Computed values

With DFT-LDA, we obtain for MnP-type GePt (Pnma) (+0.75% equibiaxial strain in (001)) a unit-cell parameter a of 5.743 Å, a length of lattice vector b of 3.697 Å, a c-axis length of 6.000 Å, a volumetric mass density of 13.96 g cm⁻³, an average distance from each atom to its closest neighbor of 2.471 Å and a shortest Pt nearest-neighbour distance of 2.471 Å. In the lab, GePt (Pnma) shows a = 5.75, b = 3.72, c = 6.11 Å (powder, X-ray diffraction, on the paper's own axes).
Calculations on WTiO4 (Cmmm) (+1.5% biaxial strain in the (001) plane) with DFT (PBEsol) yield a unit-cell parameter a of 6.727 Å, a length of lattice vector b of 6.961 Å, a c-axis length of 2.802 Å, a volumetric mass density of 7.486 g cm⁻³, an average distance from each atom to its closest neighbor of 1.990 Å and a shortest Ti nearest-neighbour distance of 1.973 Å.
Calculations on Al$_2$NiTa (I-4m2) with DFT-LDA yield a unit-cell parameter a of 3.742 Å, a c-axis length of 7.985 Å, a volumetric mass density of 8.720 g cm⁻³, an average distance from each atom to its closest neighbor of 2.646 Å, a shortest Ni nearest-neighbour distance of 2.646 Å and a longest Ni bond length in the first coordination shell of 2.736 Å.
With r2SCAN meta-GGA, we obtain for Ba$_2$O$_6$TiV (P4/mmm) (uniaxial strain ∥ [001]: +2%) a unit-cell parameter a of 3.937 Å, a c-axis length of 8.129 Å, a volumetric mass density of 6.186 g cm⁻³, an average distance from each atom to its closest neighbor of 2.141 Å, a shortest V nearest-neighbour distance of 1.969 Å and a longest V bond length in the first coordination shell of 2.016 Å.